GaIn2N3 (space group Imm2)
functional: DFT-HSE06
volume: 14.0 Å^3/atom

Ga3NPAs (space group Cm), Sb substituting for As (site 1 of 2), 1 in 6
functional: MACE-MPA-0 (machine-learned potential)
ΔE_sub: 0.71 eV

K2Al2O3F2 (space group C2/m), S_O (4-fold site), substituted fraction x = 1/12
functional: DFT-HSE06
average bond length at the dopant site (2 nearest neighbors): 2.228 Å
change in average atomic volume: 6.571 %

YFe2GeP (space group I4mm)
functional: DFT-r2SCAN
B_0: 150 GPa

aluminium selenide (space group Imm2), (110) slab, film thickness 7.3 Å
functional: DFT-HSE06
theoretical minimum direct band gap: 3.425 eV
observed: bulk Al2Se3 (wurtzite, P63mc): band gap 3.1 eV (298 K)

La3In2Ge (space group P-3m1), (10-10) slab, film thickness 18.6 Å
functional: DFT-r2SCAN
mean distance to the closest neighbouring atom: 3.162 Å
film thickness (nucleus to nucleus): 17.29 Å
closest atom–atom distance: 3.070 Å

Mn2Ga3 (space group P4/m), (110) slab, film thickness 8.5 Å
functional: DFT-PBEsol
maximum local spin moment: 3.501 μB

YAgSnTe3 (space group P21/m)
functional: DFT (LDA)
CBM effective mass: 0.24 m0

PbHfO3 (space group R-3), (11-20) surface, 5.6 Å film
functional: DFT-PBEsol
theoretical minimum direct band gap: 3.055 eV
observed: bulk PbHfO3 (perovskite, Pbam): band gap 3.4 eV (optical measurement)

FeZn2 (space group I4/mmm), (110) surface, 3.6 Å film
functional: DFT-r2SCAN
specific surface energy: 1.43 J/m²

Si3CGe2 (space group P3m1), (11-20) surface, 3.6 Å film
functional: DFT (LDA)
E_vac − E_CBM: 4.55 eV

Hf6PtTe2 (space group P-62m), (10-10) slab, film thickness 6.6 Å
functional: rMS-RPBEl
density of electronic states g(E) within roughly 0.2 eV on either side of the Fermi level: 1.113 states/eV per atom

KSrRhH6 (space group F-43m), (110) slab, film thickness 10.8 Å
functional: DFT-HSE06
specific surface energy: 0.38 J/m²

Ca2NbPt3Ge4 (space group P-4m2), neutral Pt-on-Ge antisite (site 2 of 3), 30-atom cell, from the pure elements
functional: MACE-MPA-0 (machine-learned potential)
E_f: 0.27 eV

Mg2Sc3Pt3 (space group P63/mcm), Ir_Pt, substituted fraction x = 1/12
functional: TM
density of electronic states g(E) within roughly 0.4 eV on either side of the Fermi level: 0.683 states/eV per atom

K2Li3Br5 (space group C2/m), neutral Br vacancy (site 2 of 3), 30-atom cell
functional: DFT-PBEsol
net spin magnetisation per cell: 1 μB
maximum local spin moment: 0.057 μB

ordered CdSe0.4Te0.6 (space group Cm), P_Se, substituted fraction x = 1/6
functional: DFT-HSE06
remark: doubtful: it includes the strain energy of another functional's geometry
ΔE_sub: 2.46 eV

Ca2MgAg3 (space group P-3m1), (10-10) surface, 13.0 Å film
functional: r2SCAN+rVV10
theoretical energy gap: 0.00 eV

Y3LuSi4 (space group Cm)
functional: BLYP
density of electronic states g(E) within roughly 0.4 eV on either side of the Fermi level: 0.550 states/eV per atom

Zn8S3O2SeTe2 (space group Pmm2)
functional: MS0
remark: doubtful: it includes the strain energy of another functional's geometry
E_f: -0.70 eV/atom

MgSnO2 (space group Aem2), neutral V_Mg, 32-atom supercell, referenced to the pure elements
functional: DFT (LDA)
remark: doubtful: it includes the strain energy of another functional's geometry
E_f: 4.80 eV

Ca6IrAg5 (space group Cmmm)
functional: r2SCAN+D3(BJ)-ATM
theoretical energy gap: 0.00 eV

BaRu2O6 (space group Pbam), (100) surface, 9.0 Å film
functional: DFT-r2SCAN
mean distance to the closest neighbouring atom: 1.965 Å
film thickness (nucleus to nucleus): 8.064 Å
closest atom–atom distance: 1.812 Å

M'-type gadolinium tantalate, Nb_Ta, substituted fraction x = 1/4
functional: DFT-PBEsol
ΔE_sub: 0.55 eV

silver(I) fluoride (space group P63/mmc)
functional: DFT-HSE06
theoretical minimum direct band gap: 2.077 eV
observed: AgF (Fm-3m): smallest direct gap 4.63 eV (single crystal, direct transition at zone centre)

Ca2PtSi (space group P21/m)
functional: DFT-r2SCAN
volume: 24.5 Å^3/atom

Al3As2Sb (space group Pm)
functional: r2SCANh
theoretical largest energy gap near the Fermi level: 1.708 eV
theoretical energy of the lowest unoccupied state relative to the highest occupied state: 1.708 eV

ordered Ba0.25Ca0.75Al2 (space group Cm), In_Al (site 2 of 4), substituted fraction x = 1/24
functional: DFT-HSE06
ΔE_sub: -0.03 eV

MgZnAl (space group P31m), neutral Zn vacancy (next to 6 Al and 3 Mg), 27-atom cell, from the pure elements
functional: optB88-vdW
remark: doubtful: it includes the strain energy of another functional's geometry
E_f: 0.97 eV

Nb12Ga6B5C (space group P-31m)
functional: DFT-r2SCAN
density of electronic states g(E) within roughly 0.4 eV on either side of the Fermi level: 0.308 states/eV per atom

Ni5Cu (space group P4/mmm), (101) surface, 4.8 Å film
functional: DFT-r2SCAN
density of electronic states g(E) within roughly 0.2 eV on either side of the Fermi level: 0.729 states/eV per atom
spin polarization ratio near the Fermi energy: -55.37 %
maximum local spin moment: 0.923 μB

SrPd2Ga3 (space group P6/mmm), neutral V_Ga, 36-atom supercell, referenced to the pure elements
functional: DFT-HSE06
remark: doubtful: it includes the strain energy of another functional's geometry
E_f: 1.28 eV